First-principles data

Q: What does r²SCAN give for TlCs4ICl4 (I4/m)?
A: The density is 3.824 g/cm³, the mean distance to the nearest neighbour is 3.412 Å, the lattice constant a is 11.18 Å, the lattice constant c is 6.977 Å, the mean distance from Cl to its nearest neighbour is 3.402 Å and the mean distance from I to its nearest neighbour is 3.488 Å.

Task: estimate the LDA result for Mo2NiGa (F-43m) (remark: without LO-TO splitting).
Answer: highest zone-center phonon 235 cm⁻¹

Task: estimate the PET-OMat-S (machine-learned potential) result for Sn3SiO8 (C2/m).
Answer: volume 11.3 Å³ per atom

Q: What does HSE06 give for Ba2AgPO6 (I4/m)?
A: The theoretical band gap is 1.36 eV.

Task: estimate the PET-MAD-S 1.6 (machine-learned potential) result for AuCs2As (Cmcm).
Answer: formation energy -0.61 eV per atom

Task: estimate the r²SCAN-L result for TiZr2Mg3N6 (C2/m).
Answer: hole mass (harmonic mean over directions) 0.499 m_e and energy of mixing from MgTiN2 and MgZrN2 in the R-3m structure 21.42 meV/atom

Q: What does LDA give for K2Na2ZrS3Se (Cm)?
A: The formation energy is -1.34 eV per atom.

Q: What does LDA give for Li3PSe4 (P-43m)?
A: The electron effective mass is 0.64 electron masses.

Q: What does HSE06 give for WGe2 (I4/mmm) (under uniaxial strain of +1.5% in the [100] direction, other dimensions fixed)?
A: The lowest optical phonon at the zone centre (negative if imaginary) is 159.6 cm⁻¹.

Q: What does PBEsol give for WNbSi2C4 (P3m1)?
A: The density of states within about 0.2 eV of the Fermi level is 0.353 states/eV per atom, the shear modulus (Hill average) is 56.85 GPa, the Young's modulus (Hill average) is 157.1 GPa, the elastic constant C11 is 367.4 GPa, the elastic constant C12 is 123.9 GPa and the elastic constant C13 is 141.0 GPa.

Task: estimate the r²SCAN result for Al2Ga3BP6 (P3m1) (remark: without LO-TO splitting).
Answer: highest zone-center phonon 725 cm⁻¹

Q: What does HSE06 give for Mo2CoB2 (Immm)?
A: The density of states within about 0.2 eV of the Fermi level is 0.415 states/eV per atom.

Q: What does PBEsol give for FeGaLa2O6 (R-3) (remark: not the ground state)?
A: The volume is 11.8 Å³ per atom.

When Ni4W (alloy, Fm-3m) is measured, the Young's modulus is 253 GPa (film, nanoindentation).
Task: estimate the MACE-MPA-0 (machine-learned potential) result for Ni4W (I4/mmm).
Answer: shear modulus (Hill average) 67.41 GPa, Young's modulus (Hill average) 182.7 GPa, elastic constant C11 330.7 GPa, elastic constant C12 161.7 GPa, elastic constant C13 198.3 GPa and elastic constant C33 200.6 GPa

Q: What does HSE06 give for Pt2PdSb2 (R-3m) (-1% strain applied along the [1-100] axis)?
A: The theoretical band gap is 0.00 eV.

Q: What does PET-OMat-S+D3(BJ) (machine-learned potential) give for InGa3Te2Se2 (R3m) (+1% biaxial strain in the (0001) plane, other dimensions held)?
A: The energy relative to the unstrained cell is 1.547 meV/atom and the mean in-plane stress, positive in tension is 0.863 GPa.

Task: estimate the optB88-vdW result for Al5P3Se3 (Pmm2).
Answer: hole mass (harmonic mean over directions) 0.801 m_e

Task: estimate the r²SCAN+D3(BJ) result for AlIn2BP4 (I-42m).
Answer: highest zone-centre vibration of the computed cell 604.5 cm⁻¹

Q: What does HISS give for CoRuTa6 (Pm-3)?
A: The density of states within about 0.2 eV of the Fermi level is 0.400 states/eV per atom.

Q: What does TASK give for Cs2NaAlCl6 (Fm-3m)?
A: The theoretical band gap is 6.69 eV.

Task: estimate the revTPSS result for ordered CdSe0.25Te0.75 (Cmmm) (remark: doubtful: it includes the strain energy of another functional's geometry).
Answer: formation energy -0.30 eV per atom

Task: estimate the SevenNet-l3i5 (machine-learned potential) result for HfAuAl (P63/mmc).
Answer: shear modulus (Hill average) 40.62 GPa, Young's modulus (Hill average) 111.6 GPa, elastic constant C11 221.5 GPa, elastic constant C12 146.7 GPa, elastic constant C13 116.5 GPa and elastic constant C33 162.8 GPa

Task: estimate the r²SCAN+D3(BJ) result for SnPtS2Te2 (P2/m) (-3.6% uniaxial strain along [100], other dimensions held) (remark: doubtful: the gap is so narrow that the bands may be crossed or inverted).
Answer: theoretical band gap 0.04 eV

Task: estimate the HSE06 result for YLaO4 (Cm).
Answer: theoretical band gap 5.52 eV

Task: estimate the PBEsol result for Nb3Cu (Cmmm).
Answer: phonon-limited resistivity at 300 K 19.4 μΩ cm

Q: What does LAK give for TaCr2 (Fd-3m) (+1% uniaxial strain along [111])?
A: The theoretical band gap is 0.00 eV.

Q: What does DD-RSH-CAM+SOC give for OsC4O4 (Ibam)?
A: The theoretical smallest direct gap is 4.543 eV.

Task: estimate the PBEsol0+SOC result for ordered Cd0.5Zn0.5O (P-4m2) (constrained to the MgZnO2 lattice).
Answer: theoretical smallest direct gap 2.162 eV

Q: What does LDA give for Zn4PbSe5 (Imm2)?
A: The theoretical band gap is 0.99 eV.

Q: What does PBEsol give for AlPrO3 (R-3c)?
A: The density of states within about 0.2 eV of the Fermi level is 1.765 states/eV per atom, the spin polarisation near the Fermi level is 100 % and the largest spin moment on one atom is 1.893 μB.

Task: estimate the B1WC result for Cu2AgSbS4 (I-42m).
Answer: volume 20.3 Å³ per atom

Task: estimate the PBEsol result for K2PtSe2 (Immm) (+1.5% shear strain between [100] and [010]).
Answer: lowest optical phonon at the zone centre (negative if imaginary) 63.70 cm⁻¹, mean electronic relative permittivity 6.256 and long-wavelength refractive index (mean over directions) 2.501